| compound | symmetry | system | observed | theory | computed E_g (direct) [eV] |
|---|---|---|---|---|---|
| Ga2AlP3 (gallium aluminum phosphide) | I-4m2 | - | - | HSE06@PBE | 2.497 |
| nordenskiöldine (CaB2SnO6) | - | - | - | GGA-PBE | 4.351 |
| pyrite-type ruthenium disulphide | - | - | smallest direct gap = 1.85 eV | GLLB-SC | 1.945 |
| ordered ZnS0.5Te0.5 | P-4m2 | - | - | LDA | 0.865 |
| alpha-germanium monotelluride | - | at 1 GPa | - | GGA-PBEsol | 0.367 |
| brucite MgH2O2 | - | applied [11-20]–[1-100] shear of +3.6% | - | PBE0@PBE | 7.210 |
| rutile germania | P42/mnm | -0.5% equibiaxial strain in (001) | unstrained GeO2 (rutile, P42/mnm): band gap = 4.68 eV (10 K, optical absorption) | r²SCAN | 2.337 |
| zinc germanium nitride (ZnGeN2) | R-3m | -1.2% equibiaxial strain in (0001) | unstrained ZnGeN2 (Pna21): band gap = 3.4 eV (direct) | HSE06@PBE | 2.337 |